DFT results

Calculations on orthorhombic SiSe2 in Ibam with rev-vdW-DF2 yield an atomic volume of 27.7 Å³/atom. In the lab, it shows a volume of 28.28 Å³/atom (diffraction).

With DFT-PBEsol, we obtain for Ca2Rh in #140 an atomic volume of 24.7 Å³/atom.

Calculations on CsLiMgS2 in #12 with DFT (r2SCAN) yield an atomic volume of 25.2 Å³/atom.

With PET-OMat-S (machine-learned potential), we obtain for Hg5SSe4 in #160 an atomic volume of 30.0 Å³/atom.

Calculations on RbNaS in #129 with MACE-MPA-0 (machine-learned potential) yield an atomic volume of 28.5 Å³/atom. Measurements on it find a volume of 27.78 Å³/atom (diffraction).

Calculations on LaAuAlSi2 in #107 with r²SCAN+D3(BJ)-ATM yield an atomic volume of 19.6 Å³/atom.

With HSE06+D3(BJ), we obtain for Hf2Se3Te in #156 an atomic volume of 24.8 Å³/atom.

With OFR2, we obtain for Ti2VAu in #131 an atomic volume of 15.4 Å³/atom.

With PET-OMat-S (machine-learned potential), we obtain for TaSb4 in C2/c an atomic volume of 28.9 Å³/atom.

Calculations on CdHg3Sn4Se4 in #156 with hybrid DFT (HSE06) yield an atomic volume of 28.5 Å³/atom.

Calculations on Nb4CoIr3 in #139 with DFT (r2SCAN) yield an atomic volume of 15.4 Å³/atom.

Calculations on orthorhombic tridymite (silica) in #20 with rigid-ion Morse (force field) yield an atomic volume of 15.2 Å³/atom. In experiments on it, the volume is 15.08 Å³/atom (diffraction).